DFT results

ZnAl (space group Fd-3m) was studied in PBE (remark: doubtful), where its electronic density of states near the Fermi level (within about 0.2 eV) equals 0.351 states/eV per atom.
Within PBEsol, titanium trialuminide (space group Cmmm, No. 65) (on the lattice of CuAl3) is found to have an electronic density of states near the Fermi level (within about 0.2 eV) of 0.523 states/eV per atom, an average vF of 4.705 10⁵ m/s, a direction-averaged ωp of 5.666 eV and a (ρλ)_avg over directions of 9.956 10⁻¹⁶ Ω m².
Within LDA, SiTiN2 (space group P4/nmm, No. 129) is found to have an electronic density of states near the Fermi level (within about 0.2 eV) of 0.376 states/eV per atom.
Within PBEsol, strontium disilicide (space group P6/mmm, No. 191) is found to have an electronic density of states near the Fermi level (within about 0.2 eV) of 0.566 states/eV per atom, an average vF of 6.253 10⁵ m/s, a direction-averaged ωp of 5.663 eV, a Drude plasma frequency for light polarized in the basal plane of 6.474 eV, a bare c-axis plasma frequency ωp,c of 3.518 eV and a (ρλ)_avg over directions of 10.77 10⁻¹⁶ Ω m².
Within PBE, NbTiN2 (space group R3m, No. 160) is found to have an electronic density of states near the Fermi level (within about 0.2 eV) of 0.589 states/eV per atom and an average vF of 3.893 10⁵ m/s.
LiIrAl2 (space group Fm-3m, No. 225) was studied in LDA, where its electronic density of states near the Fermi level (within about 0.2 eV) equals 0.382 states/eV per atom and its average vF equals 7.871 10⁵ m/s.
Y2C (space group R-3m) (-3% biaxial strain in the (0001) plane, other dimensions held) was studied in PBE, where its electronic density of states near the Fermi level (within about 0.2 eV) equals 0.844 states/eV per atom, its average vF equals 2.406 10⁵ m/s, its strain-induced change in total energy equals 27.00 meV atom⁻¹ and its avg. in-plane stress (+ = tension) equals -6.388 GPa.
TiRuNiAl (space group P4mm, No. 99) was studied in WC, where its electronic density of states near the Fermi level (within about 0.2 eV) equals 0.371 states/eV per atom and its average vF equals 3.696 10⁵ m/s.
gamma-magnesium silver antimonide was studied in LDA, where its electronic density of states near the Fermi level (within about 0.2 eV) equals 0.158 states/eV per atom and its average vF equals 7.300 10⁵ m/s.
AlB2-type hafnium diboride (space group P6/mmm, No. 191) was studied in PBEsol, where its electronic density of states near the Fermi level (within about 0.2 eV) equals 0.098 states/eV per atom, its shear modulus (VRH average) equals 257.4 GPa, its E_Hill equals 583.9 GPa, its C11 equals 626.6 GPa, its C12 equals 67.24 GPa and its C13 equals 133.5 GPa. Experimentally, it has a shear modulus of 228 GPa and a Young's modulus of 500 GPa (AlB2 type).
Within LDA, NaTl-type LiZn (space group Fd-3m) is found to have an electronic density of states near the Fermi level (within about 0.2 eV) of 0.296 states/eV per atom and an average vF of 10.28 10⁵ m/s.
NbRu2 (space group I4/mmm, No. 139) (on the lattice of MoRu2) was studied in r2SCAN+SOC, where its electronic density of states near the Fermi level (within about 0.2 eV) equals 0.815 states/eV per atom and its average vF equals 4.322 10⁵ m/s.
lanthanum nickel borocarbide (space group I4/mmm, No. 139) was studied in WC, where its electronic density of states near the Fermi level (within about 0.2 eV) equals 0.377 states/eV per atom.
rock salt lanthanum monosulfide (-2.4% biaxial strain in the (001) plane) was studied in r2SCAN, where its electronic density of states near the Fermi level (within about 0.2 eV) equals 0.527 states/eV per atom, its average vF equals 7.412 10⁵ m/s, its direction-averaged ωp equals 6.012 eV, its Drude plasma frequency for light polarized in the basal plane equals 6.113 eV, its bare c-axis plasma frequency ωp,c equals 5.806 eV and its (ρλ)_avg over directions equals 11.09 10⁻¹⁶ Ω m².
Within r2SCAN+SOC, IrCuIn2 (space group P4/mmm, No. 123) is found to have an electronic density of states near the Fermi level (within about 0.2 eV) of 0.507 states/eV per atom and an average vF of 4.347 10⁵ m/s.
Within AM05, K (space group Fm-3m) is found to have an electronic density of states near the Fermi level (within about 0.2 eV) of 0.771 states/eV per atom, an average vF of 8.051 10⁵ m/s, a shear modulus (VRH average) of 1.24 GPa, an E_Hill of 3.32 GPa, a C11 of 3.92 GPa and a C12 of 3.22 GPa. Measurements on K (Im-3m) find a Young's modulus of 3.5 GPa. Measurements on K (bcc, Im-3m) find a shear modulus of 1.3 GPa.
SrCuP (space group P6_3/mmc, No. 194) was studied in PBEsol, where its electronic density of states near the Fermi level (within about 0.2 eV) equals 0.124 states/eV per atom, its shear modulus (VRH average) equals 49.74 GPa, its E_Hill equals 121.7 GPa, its C11 equals 164.0 GPa, its C12 equals 36.56 GPa and its C13 equals 43.12 GPa.
Within PBEsol, TiCu (space group P4/mmm) (on the lattice of MoCu) is found to have an electronic density of states near the Fermi level (within about 0.2 eV) of 0.890 states/eV per atom, an average vF of 4.396 10⁵ m/s, a largest single-site spin moment (m_max) of 0.000 μB, a direction-averaged ωp of 6.400 eV, a Drude plasma frequency for light polarized in the basal plane of 6.944 eV and a bare c-axis plasma frequency ωp,c of 5.141 eV.
Within PBEsol, vanadium monoselenide (space group P6_3/mmc, No. 194) (on the lattice of NiSe) is found to have an electronic density of states near the Fermi level (within about 0.2 eV) of 1.075 states/eV per atom, an average vF of 2.820 10⁵ m/s, a DOS spin polarization near EF of 2.49 %, a largest single-site spin moment (m_max) of 0.911 μB, a direction-averaged ωp of 4.589 eV and a Drude plasma frequency for light polarized in the basal plane of 4.068 eV.
TiMoN (space group I41md) (on the lattice of WMoN) was studied in optB88-vdW, where its electronic density of states near the Fermi level (within about 0.2 eV) equals 0.748 states/eV per atom.
Within WC, YRu2P2 (space group I4/mmm, No. 139) is found to have an electronic density of states near the Fermi level (within about 0.2 eV) of 0.376 states/eV per atom.
HfAl2 (space group P6/mmm) was studied in PBEsol (remark: doubtful), where its electronic density of states near the Fermi level (within about 0.2 eV) equals 0.463 states/eV per atom.
Within PBEsol, palladium (-3% biaxial strain in the (001) plane) is found to have an electronic density of states near the Fermi level (within about 0.2 eV) of 2.014 states/eV per atom, an average vF of 3.114 10⁵ m/s, a direction-averaged ωp of 7.694 eV, a Drude plasma frequency for light polarized in the basal plane of 7.786 eV, a bare c-axis plasma frequency ωp,c of 7.505 eV and a (ρλ)_avg over directions of 3.922 10⁻¹⁶ Ω m². Experiment gives unstrained Pd (Fm-3m) a plasma energy of 5.46 eV (Drude fit by eye to infrared optical constants), a plasma energy of 6.5 eV (crystalline, Drude range up to 0.16 eV, damping 0.16 eV, optical) and a plasma energy of 6.5 eV (crystalline, Drude fit).
Within r2SCAN, ordered Zr0.5Ti0.5N (space group R3m, No. 160) is found to have an electronic density of states near the Fermi level (within about 0.2 eV) of 0.384 states/eV per atom and an average vF of 4.448 10⁵ m/s.